DFT results

[HSE] NbNiGe (I4/mmm): calculated band gap = 0.0 eV
[GGA-PBEsol] PdCu (P4/mmm), on the lattice of AuCu: calculated band gap = 0.0 eV; vs experiment: unstrained PdCu (Pm-3m): band gap = 0 eV (metallic, no gap)
[MN15-L] CdZn₃Te₄ (P4̄m2), -1.6% isotropic strain within the (001) plane: calculated band gap = 1.6 eV
[HSE] Pb3PtS7Te (R3m): calculated band gap = 1.0 eV
[r²SCAN0] NaMgAs (F4̄3m): calculated band gap = 2.7 eV
[HSEsol] MgPtPdSi (F4̄3m): calculated band gap = 0.0 eV
[HSE] Au2Te2Se (C2/m): calculated band gap = 0.0 eV
[AM05] CaCu2In (P4/mmm): calculated band gap = 0.0 eV
[PBE0] In3GaAlN5 (Cm): calculated band gap = 2.2 eV
[GW (G0W0@HSE06)] Ba₃CaBiTe₂Br (Immm): calculated band gap = 1.5 eV
[HSE] zircon-type lutetium orthovanadate (I4₁/amd), biaxially strained by +2.4% in the (001) plane, cell otherwise fixed: calculated band gap = 4.6 eV; vs experiment: unstrained LuVO4 (I41/amd): band gap = 3.76 eV (optical absorption)
[GW (G0W0@HSE06)] BaTe (Pm-3m): calculated band gap = 1.9 eV
[HISS+SOC] Be₂Zn₂Te₃S (Pm): calculated band gap = 2.1 eV
[r²SCAN] BaSrFe2N6 (Fm-3m): calculated band gap = 0.0 eV
[HSE] GaAlAsSb (P3m1): calculated band gap = 0.5 eV
[HSE] Ag₃PS₄ (silver thiophosphate) (Pmn2₁), +1.5% isotropic strain within the (001) plane: calculated band gap = 2.2 eV; vs experiment: unstrained Ag3PS4 (Pmn21): optical gap = 2.43 eV (at room temperature, by diffuse reflectance)
[HSE] Ta₂W₂MoN₅ (P3m1): calculated band gap = 0.0 eV
[rMS-RPBEl] TaAg₂In (F4̄3m): calculated band gap = 0.0 eV
[HSE] SrSe (strontium selenide) (P6₃/mmc): calculated band gap = 3.3 eV; vs experiment: SrSe (phase not stated): band gap = 3.81 eV (2 K, indirect, X-Γ)
[HSE] InAl₄P₄As (R3m), +2% axial strain along [11̄00] at fixed cross-section: calculated band gap = 1.9 eV
[GGA-PBEsol] NaSr₂LaSe₄ (P2/m), biaxially strained by -1.5% in the (001) plane, cell otherwise fixed: calculated band gap = 1.3 eV
[HSE] Nb₂Mo₂SSe₇ (P3m1): calculated band gap = 0.0 eV
[HSE] zinc gallate spinel, P = 3 GPa: calculated band gap = 4.5 eV
[r²SCAN] Pb₄Hg₂Se₂TeS₃ (C2): calculated band gap = 1.1 eV
[GGA-PBEsol] PbSi₄C₄Sn (P3m1): calculated band gap = 0.0 eV
[B1WC] Cd₂HgS₂Te (Imm2), -1.5% isotropic strain within the (010) plane: calculated band gap = 0.8 eV
[HSE] Na2ScBiS4 (P2/m): calculated band gap = 2.7 eV
[HSE] MgCd3S4 (P-43m): calculated band gap = 2.7 eV
[PBEsol+DMFT] PbSc2RuO6 (R3), +2% biaxial strain in the (0001) plane, other dimensions held: calculated band gap = 0.4 eV
[vdW-DF2] WS₃ (tungsten trisulfide) (P2₁/c): calculated band gap = 0.9 eV
[HSE] β-tungsten monoboride (Cmcm), uniaxial strain ∥ [010]: +2.4%: calculated band gap = 0.0 eV; vs experiment: unstrained WB (β, orthorhombic Bf CrB-type, Cmcm): band gap = 0 eV (metallic, no gap)
[HSE] KLaTe2 (R3m): calculated band gap = 2.3 eV